Task: estimate the DFT-PBEsol result for fluorite CeO2 (under biaxial strain of +1% in the (001) plane) (remark: without LO-TO splitting).
Answer: highest Γ-point phonon frequency 441 cm-1
Experimentally, unstrained CeO2 (cubic fluorite, Fm-3m) has a highest zone-centre phonon of 464 cm⁻¹ (ceramic, 300 K, Raman scattering).

Task: estimate the DFT-PBE result for GeSi3 (P3m1) (at 2 GPa) (remark: without LO-TO splitting).
Answer: highest Γ-point phonon frequency 496 cm-1
Experiment gives Si0.75Ge0.25 (diamond-type random alloy, Fd-3m) a highest zone-centre phonon of 502 cm⁻¹ (film, 300 K, Raman scattering).

Task: estimate the EAM (force field) result for NiAg (P63/mmc) (remark: without LO-TO splitting).
Answer: highest Γ-point phonon frequency 225 cm-1

Task: estimate the SevenNet-l3i5+D3(BJ) (machine-learned potential) result for Al2PSb (R3m) (applied [1-100]–[11-20] shear of +2.4%) (remark: without LO-TO splitting).
Answer: highest Γ-point phonon frequency 395 cm-1

Q: What does MACE-MPA-0 (machine-learned potential) give for IrPt2TiSi4 (Pm) (remark: without LO-TO splitting)?
A: The highest Γ-point phonon frequency is 368 cm-1.

Task: estimate the DFT-PBEsol result for wurtzite AlSb (P63mc) (-3% biaxial strain in the (0001) plane) (remark: without LO-TO splitting).
Answer: highest Γ-point phonon frequency 332 cm-1
Experiment gives unstrained AlSb (F-43m) a highest zone-centre phonon of 319 cm⁻¹ (infrared reststrahlen reflectivity).

Task: estimate the MACE-MPA-0 (machine-learned potential) result for B3AsSb2 (I-4m2) (remark: without LO-TO splitting).
Answer: highest Γ-point phonon frequency 465 cm-1

Q: What does DFT-PBEsol give for TiSiO4 (C2) (remark: without LO-TO splitting)?
A: The highest Γ-point phonon frequency is 1143 cm-1.

Q: What does DFT (r2SCAN) give for InAs (Pa-3) (remark: without LO-TO splitting)?
A: The highest Γ-point phonon frequency is 215 cm-1.
When InAs (F-43m) is measured, the highest zone-centre phonon is 217 cm⁻¹ (at room temperature, by Raman scattering).

Task: estimate the PET-OMat-S (machine-learned potential) result for MoZrN2 (P4/mmm) (remark: without LO-TO splitting).
Answer: highest Γ-point phonon frequency 477 cm-1

Q: What does DFT (LDA) give for In2BSb3 (I-4m2) (remark: without LO-TO splitting)?
A: The highest Γ-point phonon frequency is 466 cm-1.

Q: What does PET-OMat-S (machine-learned potential) give for α-Mg3Sb2 (+1.6% strain along [0001], no Poisson relaxation) (remark: without LO-TO splitting)?
A: The highest Γ-point phonon frequency is 234 cm-1.

Task: estimate the PBE+D3(BJ) result for Ga3InTeSe3 (P3m1) (+1.5% biaxial strain in (0001), no Poisson relaxation) (remark: without LO-TO splitting).
Answer: highest Γ-point phonon frequency 289 cm-1

Task: estimate the DFT (LDA) result for cristobalite-type BAsO4 (remark: without LO-TO splitting).
Answer: highest Γ-point phonon frequency 939 cm-1

Task: estimate the DFT (r2SCAN) result for TaTiC2 (Pmmn) (remark: without LO-TO splitting).
Answer: highest Γ-point phonon frequency 672 cm-1

Q: What does MACE-MPA-0 (machine-learned potential) give for ZrTaN2 (P-6m2) (remark: without LO-TO splitting)?
A: The highest Γ-point phonon frequency is 620 cm-1.